DFT results

HSEsol run on C14H4Te12 in P-1, triclinic, P = 1.5 GPa finished: computed band gap = 0.54 eV
MACE-MPA-0 (machine-learned potential) run on RhAgRu6 in P2/m, monoclinic finished: lowest optical phonon at the zone centre (negative if imaginary) = 51.14 cm⁻¹
GW (G₀W₀@r2SCAN) run on GaBN2 in P3m1, trigonal, -1% equibiaxial strain in (0001) finished: computed band gap = 4.91 eV
MACE-MPA-0 (machine-learned potential) run on WOs2Ni in P4/mmm, tetragonal finished: elastic constant C44 = 181.6 GPa, Poisson's ratio (Hill average) = 0.301, longitudinal speed of sound in a polycrystal = 5.404 km/s, transverse speed of sound in a polycrystal = 2.883 km/s, elastic Debye temperature = 400.8 K
SevenNet-0 (machine-learned potential) run on HfPdNiAl in F-43m, cubic (remark: without LO-TO splitting) finished: highest zone-center phonon = 238 cm⁻¹
r2SCAN+D3(BJ) run on C2N2Te in Cmce finished: onset of strong absorption (10 per μm) = 4.217 eV, reflectance at 589 nm = 10.47 %, refractive index at 589 nm = 1.957, extinction coefficient at 589 nm = 0.000, refractive index at 193 nm = 2.057, extinction coefficient at 193 nm = 1.316
PBEsol run on LiBSe2 in I-42d, tetragonal finished: bulk modulus = 58 GPa
r2SCAN run on Zn2CuGaSe4 in Amm2, orthorhombic finished: formation energy = -0.66 eV per atom
HSE06 run on Pb3SnO in Pm-3m, cubic (remark: doubtful: it includes the strain energy of another functional's geometry) finished: formation energy = -0.23 eV per atom
PBEsol run on Y4Pb3Si5 in C2, monoclinic finished: formation energy = -0.35 eV per atom
DD-RSH-CAM run on ordered GaP0.75As0.25 in R3m, rhombohedral finished: computed smallest direct gap = 2.303 eV
MACE-MPA-0 (machine-learned potential) run on Ti2NbAl in P4/mmm finished: shear modulus (Hill average) = 46.64 GPa, Young's modulus (Hill average) = 124.2 GPa, elastic constant C11 = 148.9 GPa, elastic constant C12 = 124.3 GPa, elastic constant C13 = 85.01 GPa, elastic constant C33 = 216.3 GPa
PBEsol+D3(BJ) run on rock-salt ZnO in Fm-3m, -1.5% uniaxial strain along [111], other dimensions held finished: electron effective mass = 0.20 electron masses; vs experiment: unstrained ZnO (P63mc): electron mass = 0.24 m_e (298 K)
PBEsol run on Co2PdSi2 in P3m1, trigonal, constrained to the Co2NiSi2 lattice finished: computed band gap = 0.00 eV
PBEsol run on A15 trimolybdenum silicide in Pm-3n, cubic finished: volume = 14.4 Å³ per atom; vs experiment: volume = 14.64 Å³/atom (diffraction)
AM05+SOC run on L10 NbIr, -2.4% equibiaxial strain in (100) finished: computed band gap = 0.00 eV; vs experiment: unstrained NbIr (phase not stated): band gap = 0 eV (a metal, no gap)
HSE06 run on Y3MnAl3SiGe in P-6, hexagonal, alternating spin-up and spin-down (0001) planes finished: magnetic moment = 0.00 μB per atom
vdW-DF3-opt2 run on wolframite indium tantalate finished: volume = 12.2 Å³ per atom; vs experiment: volume = 11.98 Å³/atom (diffraction)
PBEsol run on Zn4Cd6SeSTe8 in P1, triclinic, +1% equibiaxial strain in (001) finished: electron effective mass = 0.07 electron masses
SevenNet-0 (machine-learned potential) run on Co6NiPd in Pm, monoclinic, Pm atomic arrangement with 67% mixed pairs finished: transverse speed of sound in a polycrystal = 2.631 km/s, elastic Debye temperature = 390.6 K
PBEsol run on MoTa2Nb4 in C2/m, monoclinic, P = 6 GPa finished: density of states within about 0.2 eV of the Fermi level = 1.091 states/eV per atom
r2SCAN+D3(BJ) run on C12H16Cl4N2O6Pt in P-1, at 4 GPa finished: lattice constant a = 6.679 Å, lattice constant b = 7.868 Å, lattice constant c = 8.296 Å, density = 2.704 g/cm³, mean distance to the nearest neighbour = 1.222 Å, shortest distance from C to its first shell of neighbours = 1.077 Å; vs experiment: C12H16Cl4N2O6Pt (P-1): a = 6.955, b = 8.519, c = 8.979 Å (173 K, X-ray diffraction, on the paper's own axes)
rMGGAC run on ordered NiS0.5Se0.5 in P-4m2, tetragonal (remark: doubtful: the run may have ended in a false, metastable or unconverged electronic or spin state) finished: density of states within about 0.4 eV of the Fermi level = 0.567 states/eV per atom
LDA run on C14H9I in Pnma, orthorhombic finished: hole mass (harmonic mean over directions) = 3.448 m_e